DFT results

Calculations on α-quartz SiO₂ (-1.5% biaxial (0001) strain at constant perpendicular cell length) with PBE (remark: doubtful) yield a directional harmonic mean hole mass ⟨1/m_h*⟩⁻¹ of 3.393 m₀.

With mBJ, we obtain for delafossite AgTaN₂ a directional harmonic mean hole mass ⟨1/m_h*⟩⁻¹ of 0.427 m₀.

With RPBE, we obtain for BeSrF₄ (beryllium strontium fluoride) (space group Pmmn) (remark: doubtful) a directional harmonic mean hole mass ⟨1/m_h*⟩⁻¹ of 4.341 m₀.

Calculations on InGaO₃ (indium gallium oxide) (space group Cm) with r2SCAN (remark: doubtful) yield a directional harmonic mean hole mass ⟨1/m_h*⟩⁻¹ of 4.452 m₀.

Calculations on Ba₂Zr₂Ti₃O₁₂ (barium zirconium titanium oxide) (space group R3̄) (ε = +4.5% along [112̄0], all other strain components zero) with PBEsol (remark: doubtful) yield a directional harmonic mean hole mass ⟨1/m_h*⟩⁻¹ of 2.062 m₀.

With BLYP, we obtain for Ta₂O₅ (tantalum oxide) (space group Pmmn) (using the V₂O₅ cell parameters) (remark: doubtful: it relaxed to a cell whose proportions differ from the given one's by over 8%) a directional harmonic mean hole mass ⟨1/m_h*⟩⁻¹ of 2.734 m₀.

Calculations on rhombohedral Al₄C₃ (-0.8% equibiaxial strain in (0001)) with PBE+D3 yield a directional harmonic mean hole mass ⟨1/m_h*⟩⁻¹ of 0.796 m₀, an energy relative to the unstrained structure of 2.027 meV per atom and a ⟨σ_∥⟩ (tension positive) of -3.638 GPa.

With PBE, we obtain for RbCuMnS₂ (rubidium copper manganese sulfide) (space group I4̄m2) (-4.5% equibiaxial strain in (001)) a directional harmonic mean hole mass ⟨1/m_h*⟩⁻¹ of 0.624 m₀, a maximum local spin moment of 4.062 μ_B, an energy relative to the unstrained structure of 26.36 meV per atom and a ⟨σ_∥⟩ (tension positive) of -4.423 GPa.

With PBE, we obtain for CaTiO3 (space group Pm-3m) (on the lattice of CaZrO3) (remark: doubtful) a directional harmonic mean hole mass ⟨1/m_h*⟩⁻¹ of 1.341 m₀.

Calculations on CdZnAl₄O₈ (cadmium zinc aluminum oxide) (space group F4̄3m) with MS2 (remark: doubtful) yield a directional harmonic mean hole mass ⟨1/m_h*⟩⁻¹ of 0.887 m₀.

Calculations on Ta₃NbO₁₀ (tantalum niobium oxide) (space group Cm) (+1.5% biaxial (100) strain at constant perpendicular cell length) with PBEsol (remark: doubtful) yield a directional harmonic mean hole mass ⟨1/m_h*⟩⁻¹ of 2.202 m₀.

Calculations on ZrSiC₂ (space group R3m) (using the TiSiC₂ cell parameters) with optB88-vdW yield a directional harmonic mean hole mass ⟨1/m_h*⟩⁻¹ of 0.605 m₀.

With PBE+D3(BJ), we obtain for WMo₃S₈ (tungsten molybdenum sulfide) (space group P6̄m2) (uniaxial strain ε = -0.75% along [112̄0]) a directional harmonic mean hole mass ⟨1/m_h*⟩⁻¹ of 0.733 m₀, an energy relative to the unstrained structure of 0.769 meV per atom and a σ (uniaxial, tension positive) of -1.725 GPa.

With WC, we obtain for HfSi₂O₆ (space group C222) (-2.4% biaxial (100) strain at constant perpendicular cell length) (remark: doubtful) a directional harmonic mean hole mass ⟨1/m_h*⟩⁻¹ of 1.753 m₀.

Calculations on ScInAl₂N₄ (scandium indium aluminum nitride) (space group Pm) with PBEsol (remark: doubtful) yield a directional harmonic mean hole mass ⟨1/m_h*⟩⁻¹ of 2.478 m₀.

Calculations on Na₃WN₃ (sodium tungsten nitride) (space group Cc) (+1% equibiaxial strain in (010)) with PBE (remark: doubtful) yield a directional harmonic mean hole mass ⟨1/m_h*⟩⁻¹ of 3.355 m₀.

Calculations on BaSrZr2O6 (space group Fm-3m) with PBE (remark: doubtful) yield a directional harmonic mean hole mass ⟨1/m_h*⟩⁻¹ of 1.283 m₀.

Calculations on ZrTiO₄ (zirconium titanium oxide) (space group P4̄m2) (external pressure of 8 GPa) with mBJ (remark: doubtful) yield a directional harmonic mean hole mass ⟨1/m_h*⟩⁻¹ of 1.415 m₀.

Calculations on a nanosheet of Al₂SeS with r2SCAN yield a directional harmonic mean hole mass ⟨1/m_h*⟩⁻¹ of 3.397 m₀ and an average two-dimensional elastic modulus E_2D of 81.53 N/m.

Calculations on Hf4Pt3NiGe4 (space group R3m) (on the lattice of Ti4Pt3NiGe4) with LDA yield a directional harmonic mean hole mass ⟨1/m_h*⟩⁻¹ of 0.495 m₀.

With r2SCAN, we obtain for HgZnGa₄S₈ (mercury zinc gallium sulfide) (space group C2) (external pressure of 1.5 GPa) a directional harmonic mean hole mass ⟨1/m_h*⟩⁻¹ of 0.484 m₀.

Calculations on zircon GdVO₄ (-1% equibiaxial strain in (110)) with LAK (remark: doubtful) yield a directional harmonic mean hole mass ⟨1/m_h*⟩⁻¹ of 5.956 m₀.

Calculations on Zn₂Al₂O₅ (zinc aluminum oxide) (space group P6₃/mmc) with revPBE yield a directional harmonic mean hole mass ⟨1/m_h*⟩⁻¹ of 1.173 m₀.

Calculations on cubic CsPbBr₃ (space group Pm3̄m) (uniaxial strain ε = +3% along [110]) with LDA yield a directional harmonic mean hole mass ⟨1/m_h*⟩⁻¹ of 0.154 m₀. Experimentally, unstrained CsPbBr3 (Pnma) has a hole mass of 0.24 m_e (single crystal, angle-resolved photoelectron spectroscopy).